When the Al1 In2 N3 (100) surface (Cmc2$_1$, no. 36) (15.4-Å-thick slab) is calculated with HSE06@PBE, the ionization potential (IP) is 5.98 eV. When the ordered Mg$_{0.2}$Zn$_{0.8}$Te (11$\bar{2}$0) surface (R3m, no. 160) (6.5-Å-thick slab) is calculated with r²SCAN, the ionization potential (IP) is 5.54 eV. When the c-Si (111) surface (H-capped slab of thickness 15.8 Å) is calculated with revTPSS, the ionization potential (IP) is 4.83 eV. We ran HSE06@PBE on the vacancy-ordered double perovskite Cs$_2$SnBr$_6$ (111) surface (6.2-Å-thick slab) and found that its ionization potential (IP) is 7.11 eV. When the (11-20) surface of SnPbSTe (R3m) (4.4 Å film) is calculated with LDA, the ionization potential (IP) is 4.91 eV. We ran LDA on a sheet of BN (P-6m2) (2 layers) (remark: doubtful) and found that its ionization potential (IP) is 6.14 eV. When a sheet of SnBiSbTe4 (R3m) (1 layer) is calculated with optB88-vdW (remark: doubtful), the ionization potential (IP) is 5.06 eV. We ran HSE06@PBE on the ordered Mg$_{0.5}$Cd$_{0.5}$Te (11$\bar{2}$0) surface (R3m, no. 160) (6.9-Å-thick slab) and found that its ionization potential (IP) is 5.92 eV. When the t-ZrO$_2$ (100) surface (9.1-Å-thick slab) is calculated with r²SCAN, the ionization potential (IP) is 5.30 eV. We ran PBE on the zincblende GaP (110) surface (F$\bar{4}$3m, no. 216) (9.7-Å-thick slab) and found that its ionization potential (IP) is 5.33 eV. In experiments on it, the ionisation energy is 5.95 eV ((110) face). We ran HSE06@PBE on the (001) surface of NaSb (P21/c) (11.0 Å film) and found that its ionization potential (IP) is 3.80 eV. We ran PBEsol on the (11-20) surface of CuGaS2 (P3m1) (7.5 Å film) and found that its ionization potential (IP) is 5.24 eV. We ran LDA on a sheet of SnGeSe4 (P2/m) (1 layer) and found that its ionization potential (IP) is 5.90 eV. When the chalcopyrite AgInS$_2$ (110) surface (I$\bar{4}$2d, no. 122) (8.4-Å-thick slab) is calculated with HSE06@PBE, the ionization potential (IP) is 6.64 eV. When the Mg1 N2 Sn1 (11$\bar{2}$0) surface (P3m1, no. 156) (6.8-Å-thick slab) is calculated with PBEsol, the ionization potential (IP) is 5.20 eV. We ran LDA on the B1 Ga1 O2 S1 (010) surface (Ima2, no. 46) (18.0-Å-thick slab) and found that its ionization potential (IP) is 6.43 eV. When a sheet of PtSSe (P21/m) (2 layers) is calculated with rev-vdW-DF2, the ionization potential (IP) is 5.22 eV. We ran LDA on a sheet of WSSe (R3m) (3 layers) (remark: doubtful) and found that its ionization potential (IP) is 5.52 eV. We ran HSE06+D3(BJ) on a nanosheet of ordered AlSe$_{0.5}$S$_{0.5}$ (R3m, no. 160) (1 ML) and found that its ionization potential (IP) is 6.61 eV. When the (10-10) surface of wurtzite AlP (P63mc) (10.0 Å film) is calculated with HSE06@PBE, the ionization potential (IP) is 6.19 eV. We ran PBEsol on a (10$\bar{1}$0)-oriented slab of Se1 Zn1 (approximately 14 Å thick) and found that its ionization potential (IP) is 5.65 eV. When the ordered Cd$_{0.5}$Zn$_{0.5}$Se (11$\bar{2}$0) surface (P3m1, no. 156) (8.3-Å-thick slab) is calculated with HSE06@PBE, the ionization potential (IP) is 6.45 eV. We ran HSE06@PBE on the (110) surface of HfSiO4 (I41/amd) (7.0 Å film) and found that its ionization potential (IP) is 9.13 eV. When the In1 N3 Sc1 Y1 (110) surface (I4mm, no. 107) (9.4-Å-thick slab) is calculated with PBE, the ionization potential (IP) is 3.69 eV.